DFT results

ordered Ga0.875Al0.125P in R3m, No. 160, neutral vacancy on the Ga sublattice (site 4 of 7), calculated in a cell of 48 atoms | HSE06 | calculated widest gap in the density of states around EF: 1.273 eV | calculated electronic gap between occupied and empty levels: 0.000 eV
LaGaAl in P63/mmc, No. 194, substitutional Ge impurity at the Ga site, substitution level 1/8 | MS-PBEl (remark: doubtful: it includes the strain energy of another functional's geometry) | energy of substitution: -0.48 eV
TbAg2Si2(100) slab in I4/mmm, No. 139, thickness t = 4.1 Å | PBEsol+SOC | density of states within about 0.2 eV of the Fermi energy: 1.857 states/eV per atom | maximum local spin moment: 5.607 μB | magnitude of the largest atomic orbital magnetic moment: 1.736 μB
YHf2N3(11-20) slab in P-3m1, No. 164, thickness t = 9.7 Å | MVS | WF: 3.00 eV
beta-TiCu3 | r2SCAN+D3(BJ) | calculated bandgap energy: 0.00 eV
HfTaB4 in P6/mmm, No. 191, neutral Ta antisite on the Hf site, 54 atoms per supercell, pure elements as reference | r2SCAN | E_f: 1.30 eV
BaRu2O6 in P-31m, No. 162 | MACE-MPA-0 (machine-learned potential) | bulk modulus K: 83 GPa
RuCrO4 in Cmmm | optB86b-vdW | net spin moment: 0.34 Bohr magnetons per atom
Au3Cu5Sn8 in P-3m1, neutral H interstitial, 48-atom cell, from the pure elements | HSE06 (remark: doubtful: it includes the strain energy of another functional's geometry) | E_f: 1.01 eV
Sn2HgBi2 in P-1 | r2SCAN | density of states within about 0.2 eV of the Fermi energy: 0.443 states/eV per atom
Mg2CdHg4Te7 in R3m, No. 160, neutral vacancy on the Hg sublattice (site 4 of 4), 42 atoms per supercell, pure elements as reference | PBEsol (remark: doubtful: it relaxed to a cell whose proportions differ from the given one's by over 8%) | E_f: 1.88 eV
Nb6Cr2Sn in Imm2 | PBEsol | average volume per atom: 16.5 Å³ per atom
ZrNb2P in Cmcm, No. 63, substitutional Ta impurity at the Nb site, substitution level 1/12 | PBEsol | density of states within about 0.4 eV of the Fermi energy: 0.542 states/eV per atom
ordered InCl0.6I0.4(100) slab in C2/m, No. 12, thickness t = 19.0 Å | PBEsol | E_vac − E_CBM: 3.67 eV
Sr4RhAg2, (110) film, about 13 Å thick (on the ordered crystal's own axes), with Ba for the outermost Sr | PBEsol | density of states within about 0.2 eV of the Fermi energy: 0.686 states/eV per atom
LaThPt4Si4 in C2/m, No. 12, substitutional Al impurity at the Si site (site 2 of 2), substitution level 1/12 | HSE06 (remark: doubtful: it includes the strain energy of another functional's geometry) | energy of substitution: -0.21 eV
SrRuIrO6 in P312, No. 149, neutral F at an interstitial site, calculated in a cell of 27 atoms | HSE06 (remark: doubtful) | calculated widest gap in the density of states around EF: 0.810 eV | calculated electronic gap between occupied and empty levels: 0.000 eV | net spin magnetic moment per cell: 4 μB | maximum local spin moment: 1.890 μB
MgGa2Te4 in I-4, No. 82, substitutional Ca impurity at the Mg site, substitution level 1/5 | r2SCAN+D3(BJ) | energy of substitution: -0.88 eV
Al5BN3As3 in P3m1, No. 156, substitutional Te impurity at the As site (site 3 of 3), substitution level 1/12 | r2SCAN+SOC | energy of substitution: 1.61 eV
Pd7Al3 in C2/m, (110) surface, 7.7 Å film | r2SCAN+D3(BJ) | WF: 4.52 eV
Y3CuO6(110) slab in P-1, No. 2, thickness t = 11.5 Å | r2SCAN | ionization potential: 5.81 eV
Nb2S in C2/m, No. 12, substitutional Se impurity at the S site (site 1 of 2), substitution level 1/12 | r2SCAN+SOC (remark: doubtful: it includes the strain energy of another functional's geometry) | energy of substitution: 0.59 eV
ordered Mg0.5Cd0.5S0.5Se0.5 in Pmc21, No. 26, substitutional Bi impurity at the S site, substitution level 1/8 | SCAN+rVV10 | net spin magnetic moment per cell: 0.998 μB | maximum local spin moment: 0.306 μB
LaRuIn in P31m, No. 157 | PBEsol | density of states within about 0.4 eV of the Fermi energy: 0.735 states/eV per atom
Ti2Ge in P31m, No. 157 | r2SCAN+SOC | density of states within about 0.4 eV of the Fermi energy: 0.641 states/eV per atom
KAg2VO4 in I-42m, No. 121, neutral vanadium antisite on the Ag site, calculated in a cell of 32 atoms | AM05 (remark: doubtful: the moment doesn't fit the electron count, so bands are partly filled on this k-mesh) | net spin magnetic moment per cell: 3.48 μB | maximum local spin moment: 1.852 μB
MnCo5Zn2(100) slab in I4/mmm, No. 139, thickness t = 4.0 Å | PBEsol | average distance from each atom to its closest neighbor: 2.364 angstrom | separation of the film's two opposite outermost atomic planes: 3.113 angstrom | separation of the closest pair of atoms: 2.269 angstrom
CaRh2GaGe(100) slab in P4/nmm, No. 129, thickness t = 4.1 Å | r2SCAN | WF: 3.52 eV
CeAu4Zn2(100) slab in I4/mmm, No. 139, thickness t = 3.5 Å | r2SCAN+SOC | density of states within about 0.2 eV of the Fermi energy: 0.648 states/eV per atom | maximum local spin moment: 1.185 μB | magnitude of the largest atomic orbital magnetic moment: 0.248 μB
AuCu5Sn4Bi2 in P3m1, neutral Sn vacancy (site 3 of 4), 36-atom cell, from the pure elements | HSE06 (remark: doubtful: it includes the strain energy of another functional's geometry) | E_f: 1.27 eV
Ba3In2O6 in I4/mmm, No. 139, substitutional Zr impurity at the In site, substitution level 1/6 | r2SCAN+SOC | calculated widest gap in the density of states around EF: 1.425 eV | calculated electronic gap between occupied and empty levels: 0.000 eV; vs measured: undoped Ba3In2O6 (tetragonal, I4/mmm): band gap 2.8 eV (powder)
TaNb2Ge6(001) slab in C222, No. 21, thickness t = 6.7 Å | r2SCAN | surface energy: 1.89 J m⁻²